Task: estimate the PBEsol result for HfNb3S8 (space group Cmmm).
Answer: density ρ 4.860 g/cm³, average nearest-neighbour interatomic distance 2.414 angstrom, lattice parameter a 8.491 angstrom, cell parameter along the b axis 8.513 angstrom, c-axis length 6.746 angstrom and mean S-site bond distance (CN = 3) 2.453 angstrom

Measurements on unstrained BaTiO3 (cubic, Pm-3m) find a density of 6.017 g/cm³ (above 393 K).
Q: What does PBEsol give for cubic perovskite barium titanate (+0.75% biaxial strain in the (110) plane)?
A: The density ρ is 6.057 g/cm³, the average nearest-neighbour interatomic distance is 2.160 angstrom, the d_min(Ti–first shell) is 1.995 angstrom, the longest Ti bond length in the first coordination shell is 2.007 angstrom and the (110) out-of-plane strain is -0.425 %.

Q: What does PBEsol give for Hg3PO4Br (space group P213)?
A: The density ρ is 8.691 g/cm³, the average nearest-neighbour interatomic distance is 1.931 angstrom, the lattice parameter a is 8.404 angstrom and the mean Br-site bond distance (CN = 3) is 2.837 angstrom.

Q: What does r2SCAN give for ordered Mg0.5Zn0.5Te (space group R-3m)?
A: The density ρ is 5.729 g/cm³, the average nearest-neighbour interatomic distance is 2.905 angstrom, the lattice parameter a is 4.126 angstrom, the c-axis length is 20.34 angstrom and the mean Mg-site bond distance (CN = 6) is 2.963 angstrom.

Q: What does PBE give for CsLiTeO4 (space group I-4)?
A: The density ρ is 3.682 g/cm³, the average nearest-neighbour interatomic distance is 2.047 angstrom, the lattice parameter a is 6.033 angstrom, the c-axis length is 8.212 angstrom and the mean Te-site bond distance (CN = 4) is 1.845 angstrom.

Q: What does PBE+D3(BJ) give for HfTaSe4 (space group P2/m)?
A: The density ρ is 8.350 g/cm³, the average nearest-neighbour interatomic distance is 2.613 angstrom, the lattice parameter a is 6.090 angstrom, the cell parameter along the b axis is 3.562 angstrom, the c-axis length is 6.192 angstrom and the lattice parameter β (conventional cell) is 90.10 °.

Task: estimate the r2SCAN result for VWO5 (space group I4mm).
Answer: density ρ 4.545 g/cm³, average nearest-neighbour interatomic distance 1.815 angstrom, lattice parameter a 5.079 angstrom, c-axis length 8.917 angstrom and mean V-site bond distance (CN = 5) 1.821 angstrom

Task: estimate the PBEsol result for Pd3Bi2O2 (space group R-3m).
Answer: density ρ 9.755 g/cm³, average nearest-neighbour interatomic distance 2.275 angstrom, lattice parameter a 5.917 angstrom, c-axis length 12.96 angstrom and mean O-site bond distance (CN = 3) 2.043 angstrom

Task: estimate the PBE result for W2MnFe (space group P4/mmm).
Answer: density ρ 14.62 g/cm³, average nearest-neighbour interatomic distance 2.602 angstrom, lattice parameter a 2.987 angstrom, c-axis length 6.090 angstrom and mean W-site bond distance (CN = 8) 2.604 angstrom

Q: What does PBEsol give for Sn2CdSeTe2 (space group P3m1)?
A: The density ρ is 6.739 g/cm³, the average nearest-neighbour interatomic distance is 3.001 angstrom, the lattice parameter a is 4.318 angstrom, the c-axis length is 10.44 angstrom and the mean Cd-site bond distance (CN = 6) is 2.951 angstrom.

As measured, VBO3 (R-3c) has a = 4.573, c = 14.32 Å (diffraction).
Q: What does r2SCAN give for calcite-type VBO3 (space group R-3c)?
A: The density ρ is 4.060 g/cm³, the average nearest-neighbour interatomic distance is 1.510 angstrom, the lattice parameter a is 4.627 angstrom, the c-axis length is 14.53 angstrom and the mean V-site bond distance (CN = 6) is 2.030 angstrom.

Task: estimate the PBEsol result for VHf (space group Pm-3m) (remark: not the ground state).
Answer: density ρ 10.99 g/cm³, average nearest-neighbour interatomic distance 2.823 angstrom, lattice parameter a 3.260 angstrom and mean Hf-site bond distance (CN = 8) 2.823 angstrom

Q: What does PBEsol give for PbBi2SnO6 (space group P4/mmm)?
A: The density ρ is 8.719 g/cm³, the average nearest-neighbour interatomic distance is 2.332 angstrom, the lattice parameter a is 6.097 angstrom, the c-axis length is 4.302 angstrom and the mean Bi-site bond distance (CN = 6) is 2.154 angstrom.

Q: What does PBE give for ordered Ta1.5Nb0.5CrN3 (space group Pm) (spins alternating (001) planes)?
A: The density ρ is 10.57 g/cm³ and the average nearest-neighbour interatomic distance is 2.057 angstrom.

Task: estimate the PBE+D3(BJ) result for TaSSe (space group P3m1).
Answer: density ρ 8.194 g/cm³, average nearest-neighbour interatomic distance 2.510 angstrom, lattice parameter a 3.385 angstrom, c-axis length 5.963 angstrom and mean Ta-site bond distance (CN = 6) 2.530 angstrom

Task: estimate the PBE result for Li2MgPbGe2 (space group R3m).
Answer: density ρ 4.788 g/cm³, average nearest-neighbour interatomic distance 2.723 angstrom, lattice parameter a 4.573 angstrom, c-axis length 22.44 angstrom and mean Pb-site bond distance (CN = 10) 3.134 angstrom

Q: What does PBE give for ordered Ba0.5Ca0.5TiO3 (space group P4/mmm)?
A: The density ρ is 4.935 g/cm³, the average nearest-neighbour interatomic distance is 2.122 angstrom, the lattice parameter a is 3.963 angstrom, the c-axis length is 7.910 angstrom and the mean Ti-site bond distance (CN = 6) is 1.980 angstrom.

Q: What does PBEsol give for LiMg2 (space group P63/mmc)?
A: The density ρ is 1.439 g/cm³, the average nearest-neighbour interatomic distance is 3.057 angstrom, the lattice parameter a is 3.130 angstrom, the c-axis length is 15.11 angstrom and the smallest separation between any magnesium atom and another atom is 3.057 angstrom.

Task: estimate the PBE result for RuCoAl (space group I4mm).
Answer: density ρ 8.094 g/cm³, average nearest-neighbour interatomic distance 2.525 angstrom, lattice parameter a 2.891 angstrom, c-axis length 9.180 angstrom and mean Co-site bond distance (CN = 14) 2.716 angstrom

Q: What does LDA give for GeC (germanium carbide) (space group R-3m)?
A: The density ρ is 5.852 g/cm³, the average nearest-neighbour interatomic distance is 1.766 angstrom, the lattice parameter a is 3.199 angstrom, the c-axis length is 16.26 angstrom and the mean Ge-site bond distance (CN = 3) is 1.982 angstrom.

Q: What does PBE give for Ru3Cu3Al2 (space group R-3m)?
A: The density ρ is 8.438 g/cm³, the average nearest-neighbour interatomic distance is 2.570 angstrom, the lattice parameter a is 4.252 angstrom, the c-axis length is 20.66 angstrom and the average distance from the Ru site to its first coordination shell is 2.734 angstrom.

Task: estimate the PBEsol result for Mn3ISn2N (space group R3m).
Answer: density ρ 8.021 g/cm³, average nearest-neighbour interatomic distance 2.174 angstrom, lattice parameter a 5.450 angstrom, c-axis length 13.11 angstrom and average distance from the Mn site to its first coordination shell 1.892 angstrom

Task: estimate the r2SCAN result for V3WO8 (space group Cmmm).
Answer: density ρ 6.212 g/cm³, average nearest-neighbour interatomic distance 1.924 angstrom, lattice parameter a 6.475 angstrom, cell parameter along the b axis 6.567 angstrom, c-axis length 5.842 angstrom and mean V-site bond distance (CN = 6) 1.969 angstrom

Q: What does PBEsol give for MgZn4CdSe6 (space group C2)?
A: The density ρ is 5.041 g/cm³, the average nearest-neighbour interatomic distance is 2.467 angstrom, the lattice parameter a is 12.89 angstrom, the cell parameter along the b axis is 5.787 angstrom, the c-axis length is 8.117 angstrom and the lattice parameter β (conventional cell) is 108.4 °.

In experiments on CdCr2S4 (spinel, Fd-3m), the density is 4.259 g/cm³ (theoretical density of fully dense material).
Q: What does r2SCAN give for cadmium chromium sulfide thiospinel (spins alternating (001) planes)?
A: The density ρ is 4.213 g/cm³ and the average nearest-neighbour interatomic distance is 2.435 angstrom.

Q: What does PBE give for Ba2AlTaO6 (barium aluminum tantalate) (space group P4/mmm)?
A: The density ρ is 7.245 g/cm³, the average nearest-neighbour interatomic distance is 2.152 angstrom, the lattice parameter a is 4.040 angstrom, the c-axis length is 8.126 angstrom and the mean Ba-site bond distance (CN = 17) is 3.036 angstrom.

Task: estimate the rev-vdW-DF2 result for Cd8S2Se5Te (space group Pm).
Answer: density ρ 6.635 g/cm³, average nearest-neighbour interatomic distance 2.745 angstrom, lattice parameter a 8.119 angstrom, cell parameter along the b axis 4.015 angstrom, c-axis length 11.41 angstrom and lattice parameter β (conventional cell) 90.28 °

Task: estimate the r²SCAN+rVV10 result for CdSnTe2 (space group P-6m2).
Answer: density ρ 5.003 g/cm³, average nearest-neighbour interatomic distance 2.857 angstrom, lattice parameter a 4.458 angstrom, c-axis length 18.76 angstrom and average distance from the Te site to its first coordination shell 2.884 angstrom

In the lab, PbZrO3 (Pm-3m) shows a density of 7.9826 g/cm³ (cubic perovskite, 520 K, X-ray density from lattice constant) and a = 4.16 Å (cubic perovskite, paraelectric, 523 K).
Q: What does PBE give for cubic lead zirconate (space group Pm-3m)?
A: The density ρ is 7.893 g/cm³, the average nearest-neighbour interatomic distance is 2.262 angstrom, the lattice parameter a is 4.177 angstrom and the mean Pb-site bond distance (CN = 12) is 2.954 angstrom.

Q: What does PBE give for Na2KTe3 (space group P-62m)?
A: The density ρ is 3.557 g/cm³, the average nearest-neighbour interatomic distance is 3.211 angstrom, the lattice parameter a is 8.978 angstrom, the c-axis length is 6.259 angstrom and the average distance from the Te site to its first coordination shell is 3.071 angstrom.

Experiment gives unstrained SnTe (Fm-3m) a density of 6.478 g/cm³.
Task: estimate the PBEsol result for rock-salt tin telluride (+2% biaxial strain in the (001) plane).
Answer: density ρ 6.324 g/cm³, average nearest-neighbour interatomic distance 3.143 angstrom, d_min(Sn–first shell) 3.143 angstrom, longest Sn bond length in the first coordination shell 3.208 angstrom and (001) out-of-plane strain -0.067 %

Task: estimate the PBEsol result for K2TaBiO6 (space group Fm-3m).
Answer: density ρ 6.934 g/cm³, average nearest-neighbour interatomic distance 2.169 angstrom, lattice parameter a 8.145 angstrom and mean Bi-site bond distance (CN = 6) 2.096 angstrom